{"compound": "PtCu", "space_group": "P63/mmc", "method": "PET-MAD scaled to r2SCAN, in a cluster expansion on structures that the potential relaxed and DFT didn't", "order–disorder transition temperature from an MLIP-based cluster expansion scaled to DFT [K]": 1124, "temperature at which the structure becomes fully disordered in a machine-learning potential's cluster expansion, rescaled to DFT [K]": 1635, "antisite concentration at 1000 K from a DFT-scaled cluster expansion of a machine-learned potential [%]": 8.8, "chemical ordering energy from a cluster expansion fitted to a machine-learning potential and rescaled to DFT [meV per atom]": 67}
{"compound": "C1 F1 Hg1 O3 Rb1", "space_group": "P-6m2, No. 187", "method": "DFT (r2SCAN)", "cell volume per atom [A^3/atom]": 15.3}
{"compound": "LiSbS2", "space_group": "Cc", "method": "r2SCAN+rVV10", "calculated Kane parameter Ep for the transition across the lowest direct bandgap [eV]": 1.20, "calculated absorption onset relative to the band gap [eV]": 0.04}
{"compound": "NH4F-III", "method": "rev-vdW-DF2", "calculated density [g/cm³]": 1.75, "energy relative to the most stable decomposition products [meV per atom]": 12, "observed": "NH4F (solid, P63mc): density 1.015 g/cm³ (298 K)"}
{"compound": "Ba1 Mg2 Tl2", "space_group": "I4/mmm, No. 139", "method": "DFT (r2SCAN)", "calculated density [g/cm³]": 6.54, "energy relative to the most stable decomposition products [meV per atom]": -24, "cohesive energy [eV atom⁻¹]": 2.28, "density of states at the Fermi level [per eV per atom]": 0.45}
{"compound": "CsKNa", "space_group": "P4/nmm", "method": "r2SCAN+rVV10", "cell volume per atom [A^3/atom]": 75.0}
{"compound": "F3 Rb1 Sn1", "space_group": "Pmmn, No. 59", "method": "an independent-particle absorption spectrum (r2SCAN+rVV10, shifted to HSE06's gap)", "independent-particle electronic dielectric constant": 2.69, "difference in optical absorption threshold between polarizations [eV]": 0.87, "calculated absorption onset relative to the band gap [eV]": 0.18}
{"compound": "Li4CaSb2", "space_group": "P63/mmc", "system": "temperature: 600, bands: hse06, doping: 20", "method": "Boltzmann transport with scattering in proportion to the density of states (r2SCAN's bands fitted to HSE06's, with spin-orbit coupling)", "S (n-type, 10²⁰ cm⁻³, 600 K, τ ∝ 1/DOS) [uV/K]": -213, "p-type Seebeck coefficient S (10²⁰ cm⁻³, 600 K, DOS-proportional scattering) [uV/K]": 58}
{"compound": "Ca3GeSe2S2", "space_group": "Cm", "method": "DFT (r2SCAN)", "formation energy per atom [eV atom⁻¹]": -1.83}
{"compound": "TaPb4Se2", "space_group": "P3m1", "method": "r2SCAN+rVV10", "calculated density [g/cm³]": 10.33, "energy relative to the most stable decomposition products [meV per atom]": 18, "cohesive energy [eV atom⁻¹]": 4.16, "density of states at the Fermi level [per eV per atom]": 0.40}
{"compound": "Bi4 I2 Sr3", "space_group": "I4/mmm, No. 139", "method": "r2SCAN+rVV10", "calculated density [g/cm³]": 6.92, "energy relative to the most stable decomposition products [meV per atom]": 17, "cohesive energy [eV atom⁻¹]": 3.22, "density of states at the Fermi level [per eV per atom]": 0.28}
{"compound": "Bi1 Br4 Ga1", "space_group": "C2/m, No. 12", "method": "r2SCAN+D4", "highest nuclear quadrupole resonance frequency of ²⁰⁹Bi [MHz]": 238.0}
{"compound": "HfNb2Te2", "space_group": "P4/mmm", "method": "r2SCAN+rVV10", "calculated density [g/cm³]": 8.85, "energy relative to the most stable decomposition products [meV per atom]": 50, "cohesive energy [eV atom⁻¹]": 5.59, "density of states at the Fermi level [per eV per atom]": 0.45}
{"compound": "Ir1 S1 Sb1", "space_group": "Pmn21, No. 31", "method": "DFT (r2SCAN)", "cell volume per atom [A^3/atom]": 19.4, "observed": "Ir1 S1 Sb1 (Pca21): volume 18.23 Å³/atom (diffraction)"}
{"compound": "K2PdBr6", "space_group": "R-3", "method": "r2SCAN+rVV10", "electron effective mass [m₀]": 0.58}
{"compound": "Ag2 Ba1 Zn1", "space_group": "R-3m, No. 166", "method": "DFT (r2SCAN)", "cell volume per atom [A^3/atom]": 26.4}
{"compound": "C2 Mo3", "space_group": "Pmn21, No. 31", "method": "DFT (LDA)", "absorption length at 30.4 nm (TDDFT) [nm]": 7.5, "absorption length at 58.4 nm (TDDFT) [nm]": 5.8, "reflectivity at 30.4 nm (TDDFT) [%]": 2.56, "reflectivity at 58.4 nm (TDDFT) [%]": 32.4}
{"compound": "ScAc3O6", "space_group": "R3", "method": "hybrid DFT (HSE06)", "calculated band-gap energy [eV]": 4.80}
{"compound": "Ba1 Cd3 Te4", "space_group": "P3121, No. 152", "method": "r2SCAN+rVV10", "calculated density [g/cm³]": 5.49, "energy relative to the most stable decomposition products [meV per atom]": 180, "cohesive energy [eV atom⁻¹]": 2.77}
{"compound": "ThRhGe3", "space_group": "I4mm", "method": "DFT (r2SCAN)", "magnetization M [μB/atom]": 0.00}
{"compound": "I1 S1 Sc1", "space_group": "Pmmn, No. 59", "method": "r2SCAN+D4", "formation energy per atom [eV atom⁻¹]": -1.89}
{"compound": "Sn2SeS", "space_group": "Pmc21", "method": "HSE06 with spin-orbit coupling", "difference between the direct and fundamental band gaps (HSE06+SOC) [eV]": 0.32, "SOC-induced band gap narrowing (HSE06) [eV]": 0.04}
{"compound": "Au1 Bi1 Na1", "space_group": "F-43m, No. 216", "method": "DFT-PBEsol", "ωln [meV]": 7.8, "λep⟨(ħω)²⟩ [meV²]": 33}
{"compound": "Al1 As1 O6 Sn1", "space_group": "P312, No. 149", "method": "DFT (r2SCAN)", "calculated density [g/cm³]": 5.94, "energy relative to the most stable decomposition products [meV per atom]": 14, "cohesive energy [eV atom⁻¹]": 5.03}
{"compound": "Zn2(HPO3)2·5H2O", "space_group": "P-1", "method": "DFT (r2SCAN)", "cell volume per atom [A^3/atom]": 9.9, "observed": "volume 10.13 Å³/atom (diffraction)"}
{"compound": "C1 La2 O5", "space_group": "Cmcm, No. 63", "method": "r2SCAN+D4", "calculated band-gap energy [eV]": 4.32}
{"compound": "F1 I2 O1 Ta1", "space_group": "Immm, No. 71", "method": "r2SCAN+rVV10", "magnetization M [μB/atom]": 0.00}
{"compound": "BaNi2Ge2", "space_group": "I4/mmm", "method": "DFT (r2SCAN)", "rms Fermi velocity [10⁵ m/s]": 5.63, "ωp,mid/ωp,min": 1.6}
{"compound": "Cl6 Cs2 Na1 V1", "space_group": "Fm-3m, No. 225", "method": "r2SCAN+rVV10", "remark": "the magnetic order is undecided", "magnetization M [μB/atom]": 0.20}
{"compound": "RbTaMoO6", "space_group": "P1", "method": "DFT (r2SCAN)", "calculated density [g/cm³]": 5.42, "energy relative to the most stable decomposition products [meV per atom]": -5, "cohesive energy [eV atom⁻¹]": 6.07}
{"compound": "monazite-type LaAsO4", "space_group": "P21/c", "method": "DFT (r2SCAN)", "magnetization M [μB/atom]": 0.00}
{"compound": "Cs3 Cu2 La1 Te4", "space_group": "C2/m, No. 12", "method": "r2SCAN+rVV10", "calculated band-gap energy [eV]": 1.37}